First-principles data

IrZrCa in P4/nmm; rev-vdW-DF2; density of states within about 0.2 eV of the Fermi level: 1.088 states/eV per atom
powellite (calcium molybdenum oxide), under uniaxial strain of +2% in the [001] direction; r²SCAN+rVV10; calculated band gap: 3.77 eV; vs experimental value: unstrained CaMoO4 (tetragonal scheelite, I41/a): band gap 4.5 eV (single crystal, optical absorption)
AuScO2 in P6_3/mmc, (0001)-plane biaxial strain: +0.5%; PBEsol; hole mass (harmonic mean over directions): 0.622 m_e; energy relative to the unstrained cell: 0.376 meV/atom; mean in-plane stress, positive in tension: 1.055 GPa
SnP3 in Pmm2, on the lattice of SnAs3; vdW-DF3-opt2 (remark: doubtful); mean Fermi velocity: 4.463 10⁵ m/s
Ga3InP4 in Pm, under an applied pressure of 6 GPa; PBEsol; lowest optical phonon at the zone centre (negative if imaginary): 43.71 cm⁻¹
HgCd3STe3 in P3m1, under uniaxial strain of -0.5% in the [11-20] direction; Stillinger-Weber (force field) (remark: without LO-TO splitting); highest zone-center phonon: 336 cm⁻¹
Al2GaAs3 in Immm; LDA; formation energy: -0.18 eV per atom
Al3Rh in Cmcm; PBEsol (remark: without LO-TO splitting); highest zone-center phonon: 391 cm⁻¹
MgSc3N in Pm-3m; PBEsol; volume: 18.0 Å³ per atom
AlSc2Y2N5 in Immm; PET-OMAD-S (machine-learned potential); lowest optical phonon at the zone centre (negative if imaginary): -254.3 cm⁻¹
LiEu4Ba in P4/mmm; SevenNet-l3i5 (machine-learned potential); formation energy: 0.03 eV per atom
CuRuAl2 in Fm-3m; HSE06; formation energy: -0.52 eV per atom
Pb2HfGeO8 in Cmm2; PET-OMAD-S (machine-learned potential) (remark: without LO-TO splitting); highest zone-center phonon: 723 cm⁻¹
CdMgSSe in P4/mmm; r²SCAN; formation energy: -1.10 eV per atom
Ga2NAs in P3m1, +0.5% biaxial strain in the (11-20) plane; LDA; volume: 16.5 Å³ per atom
Mo4TaNb3 in P4/mmm; r²SCAN+SOC; density of states within about 0.2 eV of the Fermi level: 0.570 states/eV per atom
Ag3TiSe4 in P-43m; MACE-MPA-0 (machine-learned potential); volume: 31.0 Å³ per atom
CaCu2 in Imma; LDA (remark: doubtful: it includes the strain energy of another functional's geometry); formation energy: -0.11 eV per atom
MoW2Si2C5 in P3m1; LDA (remark: doubtful: it includes the strain energy of another functional's geometry); formation energy: 0.34 eV per atom
Al2In2PAs3 in P3m1; PET-MAD-S 1.6 (machine-learned potential) (remark: without LO-TO splitting); highest zone-center phonon: 425 cm⁻¹
GaAl3SbAs3 in P3m1; optB88-vdW (remark: doubtful: it includes the strain energy of another functional's geometry); formation energy: -0.39 eV per atom
HgCd4S3Te2 in R3m, applied [11-20]–[1-100] shear of +4.5%; PBEsol; energy relative to the unstrained cell: 2.883 meV/atom; shear stress: 0.776 GPa
TaB in Cmcm, +1.5% uniaxial strain along [001]; optB88-vdW; volume: 11.4 Å³ per atom; vs experimental value: unstrained TaB (Cmcm): volume 11.21 Å³/atom (diffraction)
CuGa3As2Se2 in P-4m2; PET-OMAD-S (machine-learned potential) (remark: without LO-TO splitting); highest zone-center phonon: 266 cm⁻¹
CaMgO2 in R-3m, -2.4% (0001) biaxial strain, out-of-plane dimension fixed; PBEsol; lowest optical phonon at the zone centre (negative if imaginary): 227.3 cm⁻¹; mean electronic relative permittivity: 3.677; long-wavelength refractive index (mean over directions): 1.918; birefringence (extraordinary less ordinary index): 0.007
Zr3Te2Se in R32; PBEsol; calculated band gap: 0.00 eV
Zr3HfP4 in Pm-3m; LDA; volume: 17.5 Å³ per atom
NiRhCaSi2 in I-4m2; SevenNet-l3i5 (machine-learned potential); shear modulus (Hill average): 45.79 GPa; Young's modulus (Hill average): 121.0 GPa; elastic constant C11: 178.5 GPa; elastic constant C12: 74.71 GPa; elastic constant C13: 87.51 GPa; elastic constant C33: 157.5 GPa
RuSrSi3 in I4mm, lattice parameters set to SrRuGe3 values; PBEsol; phonon-limited resistivity at 300 K: 66.4 μΩ cm
ZnRuBa2O6 in Fm-3m, under uniaxial strain of +2% in the [111] direction; PBEsol (remark: not the ground state); volume: 13.0 Å³ per atom
PdTiHf in P4/nmm, lattice parameters set to HfTiCu values; PBEsol (remark: without LO-TO splitting); highest zone-center phonon: 315 cm⁻¹
Co4RhZr in F-43m; r²SCAN; density: 9.214 g/cm³; mean distance to the nearest neighbour: 2.529 Å; lattice constant a: 6.767 Å; mean distance from the Zr site to its 16 nearest neighbours: 2.837 Å